First-principles data

Within DFT-LDA, monoclinic HfNb7N8 (space group P2/m) is found to have a density of states within about 0.4 eV of the Fermi level of 0.397 states/eV per atom.
Within LAK, trigonal HfZrTiN3 (space group P3m1) (under uniaxial strain of +1% in the [0001] direction) is found to have a density of states within about 0.2 eV of the Fermi level of 0.347 states/eV per atom.
tetragonal ZrWTe8 (space group P422) (-2% (110) biaxial strain) was studied in GGA-PBE, where its calculated band gap equals 0.00 eV.
WRu (space group P-6m2) was studied in SCAN, where its density of states within about 0.2 eV of the Fermi level equals 0.711 states/eV per atom and its mean Fermi velocity equals 5.524 10⁵ m/s.
Within GGA-PBE, rhombohedral ordered Cd0.5Mg0.5S (space group R3m) (+1% (0001) biaxial strain) is found to have an energy relative to the unstrained cell of 1.428 meV/atom and a mean in-plane stress, positive in tension of 0.960 GPa.
Within PBE+D3(BJ), rhombohedral Hf2ZrS6 (space group R-3) (under biaxial strain of +2.25% in the (0001) plane, other dimensions fixed) is found to have a mean distance to the nearest neighbour of 2.556 Å, a shortest distance from Hf to its first shell of neighbours of 2.553 Å and a longest distance from Hf to its first shell of neighbours of 2.554 Å.
orthorhombic ordered Mg0.5Zn0.5O (space group Pmc21) was studied in r²SCAN (remark: doubtful: it includes the strain energy of another functional's geometry), where its energy of formation equals -2.29 eV/atom.
Within GGA-PBEsol, GaAl2B3N6 (space group P3m1) (remark: without LO-TO splitting) is found to have a top optical phonon of 1205 cm-1.
monoclinic Li2N2S3O3 (space group C2) (under uniaxial strain of +2% in the [100] direction) was studied in DFT-LDA (remark: doubtful), where its mean electron mass equals 1.20 m_e.
orthorhombic WGeSi (space group Cmcm) was studied in GGA-PBEsol (remark: doubtful), where its density of states within about 0.2 eV of the Fermi level equals 0.153 states/eV per atom.
Within GGA-PBEsol, hexagonal ZrSiC2 (space group P63mc) is found to have an energy of formation of 0.02 eV/atom.
When unstrained CuMnO2 (C2/m) is measured, the volume is 11.38 Å³/atom (diffraction). monoclinic CuMnO2 (space group C2/m) (under uniaxial strain of -1.5% in the [010] direction) was studied in GGA-PBEsol, where its volume equals 11.2 Å³/atom.
As measured, In0.5Ga0.5N (alloy, wurtzite, P63mc) has a band gap of 1.75 eV (film, 295 K, optical absorption). InGaN2 (space group Cm) was studied in GGA-PBEsol, where its calculated smallest direct gap equals 0.332 eV.
Within DFT-LDA, Cs2MnTe2 (space group Ibam) (-1.5% uniaxial strain along [010]) is found to have a largest spin moment on one atom of 4.681 μB.
Within GGA-PBE, trigonal ordered Ga0.5Al0.5P (space group P3m1) (under uniaxial strain of -0.8% in the [0001] direction) is found to have a mean electron mass of 0.16 m_e.
trigonal MoHfP2 (space group P-3m1) (under uniaxial strain of +2.4% in the [11-20] direction) was studied in DFT-LDA, where its density of states within about 0.2 eV of the Fermi level equals 0.438 states/eV per atom.